Simulation summary

PET-OMat-S (machine-learned potential) gives Pb2TiVO6 in P4/mmm a volume of 12.4 Å³/atom.

SCAN predicts that RbAu₅ in P6/mmm, no. 191 has a volume of 21.8 Å³/atom. In the lab, RbAu5 (P6/mmm) shows a volume of 21.30 Å³/atom (diffraction).

PET-OMAD-S (machine-learned potential) gives Ir₂Pt₂GeSi₃ in Pm, no. 6 (uniaxial strain ε = +3% along [100]) a volume of 14.9 Å³/atom.

optB88-vdW gives ordered Ge₀.₂Sn₀.₈C in R3m, no. 160 a volume of 16.6 Å³/atom.

DFT-PBE predicts that WTeO₆ in I4/m, no. 87 has a volume of 13.5 Å³/atom.

DFT (r2SCAN) gives PbSi₅N₈ in R3̄m, no. 166 (+3% equibiaxial strain in (0001)) a volume of 9.8 Å³/atom.

GFN1-xTB (tight binding) gives 2H-AlP a volume of 21.5 Å³/atom.

MACE-MPA-0 (machine-learned potential) predicts that Si₄C₃Ge in Amm2, no. 38 has a volume of 12.9 Å³/atom.

PET-MAD-S 1.6 (machine-learned potential) gives CdSiAs₂ in R3m, no. 160 (-1.2% equibiaxial strain in (0001)) a volume of 24.6 Å³/atom.

PET-OMAD-S (machine-learned potential) gives PbGe in P3m1, no. 156 a volume of 31.6 Å³/atom.

DFT-PBEsol predicts that SiO2 in C2 has a volume of 17.3 Å³/atom. Measurements on SiO2 (P3221) find a volume of 12.56 Å³/atom (diffraction).

DFT (r2SCAN) gives Sc5InN6 in P2/m (+0.8% biaxial strain in the (001) plane) a volume of 11.7 Å³/atom.

MACE-MPA-0 (machine-learned potential) predicts that WMoTiSi3 in Amm2 has a volume of 14.2 Å³/atom.

r2SCAN+D3(BJ) gives AgAl in P6̄m2, no. 187 (+0.8% equibiaxial strain in (0001)) a volume of 16.3 Å³/atom. Experimentally, unstrained AgAl (R-3m) has a volume of 17.18 Å³/atom (diffraction).

SevenNet-l3i5 (machine-learned potential) predicts that Si2As2O in Cmc21 has a volume of 20.1 Å³/atom.

DFT-PBEsol gives PbTiO₂Se in P4/mmm, no. 123 a volume of 16.2 Å³/atom.

PET-OMat-S (machine-learned potential) predicts that TaW₂O₈ in Amm2, no. 38 has a volume of 12.2 Å³/atom.

MACE-MPA-0 (machine-learned potential) predicts that LaTiPt₂ in Fm3̄m, no. 225 (remark: not the ground state) has a volume of 20.4 Å³/atom.

PBE+U gives AgCoVO₄ in Pnma, no. 62 a volume of 12.4 Å³/atom.

MACE-MPA-0 (machine-learned potential) predicts that Zr₂NbCN₂ in Pm, no. 6 has a volume of 12.9 Å³/atom.

SevenNet-l3i5 (machine-learned potential) predicts that ordered Hf₀.₂Ti₀.₈N in R3̄m, no. 166 (uniaxial strain ε = -0.75% along [112̄0]) has a volume of 10.0 Å³/atom.

DFT-PBEsol gives FeB-type YNi (at a pressure of 2.5 GPa) a volume of 18.8 Å³/atom. When YNi (Pnma) at ambient pressure is measured, the volume is 20.34 Å³/atom (diffraction).

PBE+D3(BJ) predicts that ordered AlP₀.₅As₀.₅ in Pmn2₁, no. 31 has a volume of 21.5 Å³/atom.

DFT-PBEsol predicts that InLi3Se2 in Cmme has a volume of 29.2 Å³/atom.

PBE+U predicts that NaAuO₂ in C2/m, no. 12 has a volume of 14.1 Å³/atom.

DFT-PBEsol predicts that SiCO₄ in P2₁, no. 4 (-1.2% equibiaxial strain in (001)) has a volume of 9.7 Å³/atom.

DFT-PBEsol gives TaMoRu₃Co₃ in P4mm, no. 99 a volume of 12.8 Å³/atom.

DFT-PBEsol gives LaAl₃O₆ in P3m1, no. 156 a volume of 11.7 Å³/atom.

DFT (LDA) predicts that MoSSe in P3̄m1, no. 164 (at a pressure of 2 GPa) has a volume of 17.1 Å³/atom.

rev-vdW-DF2 predicts that Si3C2 in R3m (-1.5% biaxial strain in the (0001) plane) has a volume of 11.7 Å³/atom.

CHGNet 0.3.0 (machine-learned potential) gives K₂PbSnBr₆ in P4/m, no. 83 (at a pressure of 4 GPa) a volume of 32.8 Å³/atom.

DFT (LDA) predicts that ordered Cs₀.₅Rb₀.₅ in P4/mmm, no. 123 has a volume of 89.7 Å³/atom.